Calculated properties

BaCdSb2 in I4/mmm (-3% biaxial strain in the (001) plane) was studied in PET-OMAD-S (machine-learned potential), where its energy relative to the unstrained cell equals 16.36 meV/atom and its mean in-plane stress, positive in tension equals -2.971 GPa.

Within PET-OMAD-S+D3(BJ) (machine-learned potential), B2AlSb3 in C2221 is found to have a shear modulus (Hill average) of 48.56 GPa, a Young's modulus (Hill average) of 121.8 GPa, a Poisson's ratio (Hill average) of 0.254, a Vickers hardness (empirical estimate) of 7.332 GPa, a longitudinal speed of sound in a polycrystal of 5.148 km/s and a transverse speed of sound in a polycrystal of 2.955 km/s.

Within PBEsol, a sheet of CoBrCl (+0.5% biaxial strain in its plane) is found to have a net moment of 1.00 μB/atom.

TaVSe5 in Cmcm (at 6 GPa) was studied in TPSS, where its density of states within about 0.4 eV of the Fermi level equals 0.605 states/eV per atom.

monoclinic ordered Ga0.5Al0.5N in Cm, No. 8 (-3.6% biaxial strain in the (100) plane, other dimensions held) was studied in HSE06@PBE, where its calculated smallest direct gap equals 4.579 eV.

Within PET-OMat-S (machine-learned potential), monoclinic ordered In0.25Sc0.375Al0.375N in Pm, No. 6 (remark: without LO-TO splitting) is found to have a top optical phonon of 714 cm-1.

hexagonal calcium copper phosphide (CaCuP) in P63/mmc, No. 194 (-1.5% uniaxial strain along [0001]) was studied in LDA, where its density of states within about 0.2 eV of the Fermi level equals 0.144 states/eV per atom.

tetragonal ordered Zr0.5Ti0.5O2 in P-4m2, No. 115 (at 8 GPa) was studied in PBE (remark: doubtful), where its hole mass (harmonic mean over directions) equals 1.518 m_e.

rhombohedral ordered Sn0.5Ge0.5 in R-3m, No. 166 (+1% biaxial strain in the (0001) plane) was studied in PBEsol, where its volume equals 29.2 Å³/atom.

Within r²SCAN, trigonal gold indium telluride (AuInTe2) in P3m1, No. 156 is found to have a density of states within about 0.2 eV of the Fermi level of 0.201 states/eV per atom.

trigonal ordered Sn0.2Si0.8C in P3m1, No. 156 (+0.75% biaxial strain in the (0001) plane) was studied in SevenNet-l3i5 (machine-learned potential), where its energy relative to the unstrained cell equals 1.930 meV/atom and its mean in-plane stress, positive in tension equals 3.517 GPa.

Within r²SCAN, trigonal cesium gold manganese chloride (Cs2AuMnCl6) in P-3m1, No. 164 is found to have a density of states within about 0.2 eV of the Fermi level of 0.446 states/eV per atom, a spin polarisation near the Fermi level of 98.27 % and a largest spin moment on one atom of 4.351 μB.

In the lab, BaTiO3 (P4mm) shows a band gap of 3.2 eV. tetragonal BaTiO3 in P4mm, No. 99 was studied in r²SCAN, where its calculated band gap equals 2.35 eV.

tetragonal ordered Hf0.5Zr0.25Ti0.25O2 in P-4m2, No. 115 (at 1.5 GPa) was studied in PBE, where its lattice constant a equals 3.548 Å, its lattice constant c equals 10.43 Å, its density equals 7.891 g/cm³, its mean distance to the nearest neighbour equals 2.028 Å, its shortest distance from Zr to its first shell of neighbours equals 2.052 Å and its longest distance from Zr to its first shell of neighbours equals 2.052 Å.

tetragonal scandium lutetium oxide (ScLuO3) in I4/mcm, No. 140 was studied in r²SCAN (remark: doubtful: it includes the strain energy of another functional's geometry), where its energy of formation equals -3.10 eV/atom.

Within PBEsol, tetragonal IrRhAl2 intermetallic in P4/mmm, No. 123 (+2% biaxial strain in the (001) plane, other dimensions held) is found to have a lowest optical phonon at the zone centre (negative if imaginary) of 114.9 cm⁻¹.

MgZnSe2 in P3m1 was studied in MS2 (remark: doubtful: it includes the strain energy of another functional's geometry), where its energy of formation equals -0.99 eV/atom.

rock salt SnTe in Fm-3m, No. 225 (+0.8% uniaxial strain along [110]) was studied in LDA, where its energy relative to the unstrained cell equals 0.334 meV/atom and its uniaxial stress, positive in tension equals 0.389 GPa.

CdZnIn4O8 in F-43m (+1.5% uniaxial strain along [001]) was studied in PBEsol, where its mean electron mass equals 0.15 m_e.

Experimentally, BeBr2 (Ibam) has a volume of 26.77 Å³/atom (diffraction). SiS2-type BeBr2 was studied in PBE+D3(BJ), where its volume equals 26.3 Å³/atom.

tetragonal copper aluminum oxide (CuAlO2) in P4mm, No. 99 was studied in PBE, where its density of states within about 0.2 eV of the Fermi level equals 0.285 states/eV per atom and its mean Fermi velocity equals 1.677 10⁵ m/s.

Within PBE, rock-salt SrTe in Fm-3m (+2.4% uniaxial strain along [001], other dimensions held) is found to have an energy relative to the unstrained cell of 4.483 meV/atom and a uniaxial stress, positive in tension of 1.546 GPa.

Within PBEsol, orthorhombic hafnium titanium tin oxide (Hf2TiSnO8) in Immm, No. 71 is found to have a volume of 11.8 Å³/atom.

tetragonal ordered ZnS0.5Se0.5 in P-4m2, No. 115 (-1.5% uniaxial strain along [100], other dimensions held) was studied in Stillinger-Weber (force field), where its energy relative to the unstrained cell equals 1.891 meV/atom and its uniaxial stress, positive in tension equals -1.998 GPa.

Within MACE-MPA-0 (machine-learned potential), tetragonal BaSnO2S in P4/mmm, No. 123 is found to have a volume of 18.6 Å³/atom.

Within EAM (force field), γ-TiAl in P4/mmm, No. 123 (-1% uniaxial strain along [100]) (remark: without LO-TO splitting) is found to have a top optical phonon of 413 cm-1.

Within LDA, hexagonal ordered Cd0.5Mg0.5 in P-6m2, No. 187 (remark: doubtful) is found to have a mean Fermi velocity of 11.30 10⁵ m/s.

Within PBE, trigonal ordered BaZr0.5Ti0.5Se3 in P-3m1, No. 164 is found to have a density of states within about 0.2 eV of the Fermi level of 0.301 states/eV per atom.

When unstrained Ca3Mn2O7 (Cmc21) is measured, the band gap is 1.29 eV (polycrystal, 295 K, diffuse reflectance). orthorhombic calcium manganese oxide (Ca3Mn2O7) in Cmc21, No. 36 (-1.5% uniaxial strain along [001]) was studied in PBEsol, where its calculated band gap equals 0.54 eV.

Within PBE+D3, rhombohedral SrSbSe3 in R-3, No. 148 is found to have a volume of 32.5 Å³/atom.

Within SevenNet-0 (machine-learned potential), orthorhombic FeSbI in Pmn21, No. 31 (remark: doubtful: it relaxed to a cell whose proportions differ from the given one's by over 8%) is found to have a volume of 22.5 Å³/atom.

Within PBE+D3(BJ), trigonal ordered InSe0.25S0.75 in P-3m1, No. 164 (+1% biaxial strain in the (0001) plane) is found to have a mean electron mass of 0.11 m_e.